First-principles data

Task: estimate the HSE06 result for Ga3AlNAs3 in Amm2.
Answer: volume 19.7 Å^3/atom

Q: What does r2SCAN give for SiGe7 in P-4m2 (-3% uniaxial deformation along [110], cell otherwise fixed)?
A: The calculated band-gap energy is 0.39 eV.

Task: estimate the HSE06 result for zinc-blende AlP in F-43m (-0.8% biaxial strain in the (111) plane).
Answer: calculated band-gap energy 2.28 eV
As measured, unstrained AlP (zincblende, F-43m) has a band gap of 2.43 eV (300 K, indirect).

Q: What does r2SCAN give for ZnCs4P2 in R-3m (-1.6% isotropic strain within the (0001) plane)?
A: The a-axis lattice constant is 6.076 Å, the lattice parameter c is 27.65 Å, the density is 3.713 g cm⁻³, the average nearest-neighbor distance is 3.005 Å, the minimum distance from Cs to its nearest neighbors is 3.557 Å and the first-shell Cs bond distance (max.) is 3.729 Å.

Q: What does r2SCAN+D3(BJ) give for C5H3ClN2O2 in P1 (under 2 GPa pressure)?
A: The volume is 10.1 Å^3/atom.
In the lab, C5H3ClN2O2 (P1) at ambient pressure shows a volume of 11.50 Å³/atom (100 K, diffraction).

Task: estimate the HSE06 result for IrCdNaH6 in F-43m.
Answer: lowest zone-center optical phonon frequency (negative if imaginary) 65.66 cm⁻¹

Task: estimate the SevenNet-l3i5 (machine-learned potential) result for Rh3Nb2W in P4/mmm.
Answer: bulk elastic modulus 243 GPa

Task: estimate the r2SCAN+SOC result for VTe2 in P-3m1 (remark: doubtful: the cells may be in different spin or electronic states, so their differences needn't come from the stated change).
Answer: magnetic moment 0.44 μ_B/atom

Q: What does LDA give for Sn2Si3C4Ge in P3m1?
A: The density of electronic states g(E) within roughly 0.2 eV on either side of the Fermi level is 0.104 states/eV per atom.

Q: What does PET-OMat-S (machine-learned potential) give for InZn2SrSi in I4mm?
A: The volume is 22.0 Å^3/atom.

Task: estimate the PBEsol result for WFe2 in Fd-3m.
Answer: volume 11.8 Å^3/atom

Task: estimate the r2SCAN result for Al3PAs2 in P3m1 (+2.4% biaxial strain in the (0001) plane).
Answer: relative change in the (0001) interplanar spacing -1.121 %